DFT results

We ran GFN1-xTB (tight binding) on In5AlP6 [P-4m2, No. 115] and found that its elastic tensor component C44 is 34.70 GPa, its Voigt-Reuss-Hill Poisson ratio ν_VRH is 0.329, its Vickers hardness H_V from an empirical formula is 4.033 GPa, its isotropic aggregate V_P is 4.960 km s⁻¹, its speed of sound (shear waves, polycrystal) is 2.505 km s⁻¹ and its Debye temperature Θ_D from the average sound velocity is 283.8 K.

We ran r²SCAN on Nb4TiN5 [I4/mmm, No. 139] (+1% biaxial strain in the (100) plane) and found that its strain energy is 3.409 meV per atom and its average in-plane stress (σ_xx + σ_yy)/2 (tensile > 0) is 5.155 GPa.

When Sb3AlPAs3 [Pm, No. 6] (on the lattice of In3AlPAs3) is calculated with PET-OMAD-S (machine-learned potential), the minimum optical phonon frequency ω_min at the Γ point (imaginary modes negative) is 27.82 cm⁻¹.

When a sheet of Ga2Te3 is calculated with PBE+D4, the calculated E_g is 0.00 eV.

When AgZnN [P63/mmc] is calculated with GGA-PBEsol, the volume is 13.2 Å³/atom.

When Ba3Sn2As4 [P21/c, No. 14] (+3.6% uniaxial strain along [001]) is calculated with LDA, the maximum distance from Sn to its first-shell neighbors is 2.798 Å and the mean strain normal to the load axis is -1.069 %.

When RuIr [P4/mmm, No. 123] (+2.25% shear strain between [001] and [110]) is calculated with GGA-PBEsol, the electronic density of states near the Fermi level (within about 0.2 eV) is 0.886 states/eV per atom, the Fermi velocity averaged over the Fermi surface is 6.931 10⁵ m/s, the strain energy is 6.624 meV per atom and the shear stress is 6.823 GPa.

We ran optB88-vdW on ReSTe [R3m, No. 160] and found that its volume is 21.7 Å³/atom. In experiments on ReSTe (F-43m), the volume is 21.19 Å³/atom (diffraction).

When Na5LiS6 [Amm2, No. 38] is calculated with r²SCAN, the calculated E_g is 1.07 eV.

When rutile-type ZrO2 [P42/mnm] (+2.4% biaxial strain in the (100) plane, other dimensions held) is calculated with GGA-PBE, the static relative permittivity is 72.3. Measurements on unstrained ZrO2 (phase not stated) find a static permittivity of 25 (approximate value).

We ran PBEsol+U on Al3NO3 [R-3m, No. 166] and found that its CBM effective mass is 0.36 m₀.

We ran PBE+U on TlMnVF6 [P321, No. 150] and found that its volume is 15.2 Å³/atom.

When ordered Hf0.5Ti0.5NbSi2 [R3m, No. 160] is calculated with rSCAN, the electronic density of states near the Fermi level (within about 0.2 eV) is 0.578 states/eV per atom.

When Cu12Sn3Sb [Pmm2, No. 25] (-1.5% biaxial strain in the (001) plane) is calculated with GGA-PBE (remark: doubtful), the strain energy is 3.501 meV per atom.

We ran GGA-PBE on Be3HgO4 [Amm2, No. 38] and found that its formation energy per atom is -1.84 eV per atom.

When GaAlP2 [R3m] (-4.5% biaxial strain in the (0001) plane) is calculated with GGA-PBE, the strain energy is 49.51 meV per atom and the average in-plane stress (σ_xx + σ_yy)/2 (tensile > 0) is -8.934 GPa.

We ran PET-OMat-S (machine-learned potential) on MoRuSi [F-43m, No. 216] (on the lattice of MoCoSi) and found that its Voigt–Reuss–Hill shear modulus is 77.84 GPa, its VRH Young's modulus is 218.2 GPa, its elastic tensor component C11 is 446.8 GPa, its elastic tensor component C12 is 330.2 GPa, its elastic tensor component C44 is 94.45 GPa and its Voigt-Reuss-Hill Poisson ratio ν_VRH is 0.402.

When BiMnS3 [C2/m, No. 12] is calculated with rev-vdW-DF2, the a is 6.411 Å, the cell length b is 10.92 Å, the lattice constant c is 6.577 Å, the ρ_calc is 5.525 g/cc, the mean nearest-neighbour distance is 2.408 Å and the conventional unit cell angle β is 109.9 deg.

We ran CHGNet 0.3.0 (machine-learned potential) on Ba2ScGaO4F2 [I4/mmm, No. 139] and found that its volume is 14.2 Å³/atom.

When Ni is calculated with GGA-PBEsol, the net magnetization is 0.63 Bohr magnetons per atom. Experimentally, it has a saturation moment per atom of 0.6 μB (bulk).

When a free-standing 2D crystal of InSe (+4.8% biaxial strain in its plane) is calculated with LDA, the ionization energy is 5.98 eV.

We ran r²SCAN on ordered Cd0.2Zn0.8Se [I-4m2, No. 119] (remark: doubtful: it includes the strain energy of another functional's geometry) and found that its formation energy per atom is -0.81 eV per atom.

When L12 FeNi3 (+0.5% uniaxial strain along [001]) is calculated with optB88-vdW (remark: doubtful), the Fermi velocity averaged over the Fermi surface is 2.950 10⁵ m/s.

We ran GGA-PBEsol on CuIn2PS2 [I-4m2, No. 119] (at 4.5 GPa) and found that its volume is 21.1 Å³/atom.

When Sn3Ge3Si4 [Imm2] is calculated with MACE-MPA-0 (machine-learned potential) (remark: without LO-TO splitting), the highest optical phonon frequency at Γ is 356 cm⁻¹.

We ran GGA-PBEsol on a free-standing 2D crystal of NiO and found that its mean nearest-neighbour distance is 1.886 Å, its thickness between the outermost atoms is 0.000 Å, its a is 2.668 Å and its average distance from the Ni site to its 4 nearest neighbors is 1.886 Å.

We ran GGA-PBEsol on GaAl2BN4 [P3m1, No. 156] (at 9 GPa) and found that its volume is 9.2 Å³/atom.

When ordered Mg0.5Zn0.5O [P4/mmm, No. 123] is calculated with GGA-PBEsol, the volume is 9.6 Å³/atom.

When Ti2PtNiSi2 [Pmn21] is calculated with GGA-PBEsol, the formation energy per atom is -0.99 eV per atom.

When FeCoNi2 [F-43m, No. 216] (at 6 GPa) is calculated with SevenNet-0 (machine-learned potential), the volume is 10.5 Å³/atom.

When Na2PdC2 [P-3m1, No. 164] is calculated with GGA-PBEsol, the CBM effective mass is 0.21 m₀.

We ran PET-OMat-S (machine-learned potential) on open-framework Si (Si24) (-2.25% biaxial strain in the (001) plane) and found that its minimum optical phonon frequency ω_min at the Γ point (imaginary modes negative) is 55.55 cm⁻¹.